Simulation summary

crystal  symmetry  system  theory  remark  result  expt.
iridium (Ir)  -  neutral carbon interstitial, supercell size: 27 atoms  r²SCAN  -  largest host-atom relaxation distance 0.112 angstrom  -
molybdic oxide-II  P21/m  -  GGA-PBEsol  -  calculated minimum direct band gap 2.385 eV  MoO3 (orthorhombic alpha-MoO3, Pnma): smallest direct gap = 3.2 eV (nanostructure, diffuse reflectance spectroscopy)
potassium tantalum oxide (KTaO3)  P4/mmm  neutral missing potassium atom, biaxially strained by -1% in the (001) plane, cell of 30 atoms  GGA-PBEsol  -  calculated max. energy gap near EF 2.129 eV; calculated energy separation between the highest filled and lowest empty states 0.000 eV  KTaO3 (Pm-3m): band gap = 3.5 eV (n-type)
aluminium antimonide (AlSb)  -  (110)-oriented surface, 4.4 Å thick film  r²SCAN  -  specific surface energy 0.5 J m⁻²  -
indium gallium aluminum telluride InGa2Al3Te6  -  freestanding sheet  PET-OMat-S+D3(BJ) (machine-learned potential)  doubtful: the cell and its end members may not have kept one structure  mixing enthalpy ΔH_mix with respect to GaAlTe2 and InAlTe2 in the same 2D structure -0.680 meV atom⁻¹  -
IrCoNiAl3  P4mm  neutral Co vacancy, 24-atom cell  r²SCAN  -  density of states within about 0.4 eV of the Fermi energy 0.324 states/eV per atom; spin polarisation in the vicinity of the Fermi level 3.30 %; total spin moment ms of the cell 2.077 μB; largest single-site spin moment (m_max) 0.703 μB  -
GaAl2AsSb2  P3m1  (11-20)-oriented surface, 8.6 Å thick film  GGA-PBE  -  specific surface energy 0.5 J m⁻²  -
ordered Na2Zn0.5Cd0.5S2  I222  (001)-oriented surface, 5.4 Å thick film  LDA  doubtful: it includes the strain energy of another functional's geometry  specific surface energy 0.4 J m⁻²  -
yttrium monoaluminate (YAlO3)  R-3c  -  optB88-vdW  doubtful: it includes the strain energy of another functional's geometry  E_f -3.7 eV per atom  YAlO3 (perovskite, Pnma): formation enthalpy = -1813.4 kJ/mol (298 K)
In2Ga3As5  C2  -  PET-OMat-S (machine-learned potential)  -  V/N 26 Å³ per atom  -
titanium tantalum carbide TiTaC2  R-3m  carbon-site phosphorus, 1 of 14 replaced  r²SCAN  -  energy of substitution 1.6 eV  -
gold copper antimonide AuCuSb  Pmm2  neutral missing antimony atom (next to 6 Au and 3 Cu), 24-atom supercell, elemental reference states  GGA-PBEsol  -  E_f 1.0 eV  -
ordered Ga0.5Al0.5Sb  R3m  (11-20)-oriented surface, 11.0 Å thick film  PET-OMat-S+D3(BJ) (machine-learned potential)  -  specific surface energy 0.7 J m⁻²  -
ordered Sn0.5Ge0.5Se0.5Te0.5  R3m  (11-20)-oriented surface, 10.6 Å thick film  HSE  -  calculated minimum direct band gap 1.043 eV  -
ordered Sn0.2Si0.8C  R3m  neutral missing carbon atom (site 4 of 5), supercell size: 40 atoms  PBE0  -  calculated max. energy gap near EF 1.229 eV; calculated energy separation between the highest filled and lowest empty states 1.229 eV  -
ordered TaAs0.5P0.5  Imm2  (010)-oriented surface, 5.1 Å thick film  GGA-PBE  -  density of states within about 0.2 eV of the Fermi energy 0.814 states/eV per atom  -
Cs2S3  Cmc21  (100) surface, 11.7 Å film  vdW-DF-C09  -  calculated VBM–CBM gap 1.5 eV  -
Li3SbTe4  P-43m  tellurium-site arsenic, 1 of 16 replaced  MACE-MPA-0 (machine-learned potential)  -  energy of substitution 1.3 eV  -
titanium(II) oxide (TiO)  -  slab cut parallel to the (10-11) plane, t ≈ 7 Å, outermost O atoms replaced with Se  r²SCAN  -  density of states within about 0.2 eV of the Fermi energy 0.651 states/eV per atom  -
CaHfO2F2  R3m  neutral missing fluorine atom (7-fold site), 24-atom supercell, elemental reference states  SevenNet-0 (machine-learned potential)  -  E_f 6.0 eV  -
In6Ga2BAl3Sb12  P1  -  MACE-MPA-0 (machine-learned potential)  -  bulk modulus 46 GPa  -
Li3N-type trisodium nitride  -  (11-20)-oriented surface, 4.4 Å thick film  RPBE+D3  -  density of states within about 0.2 eV of the Fermi energy 0.345 states/eV per atom  -
WSiC2  P3m1  -  GGA-PBEsol  -  unit-cell parameter a 3.080 angstrom; c 11.09 angstrom; density ρ 8.597 g cm⁻³; mean nearest-neighbour (NN) spacing 1.921 angstrom; minimum distance between any two atoms 1.877 angstrom  -
B20 CoSi  P213  (001) surface, 13.2 Å film  SCAN  -  work function Φ 4.6 eV  CoSi (P213): work function = 4.87 eV (polycrystal)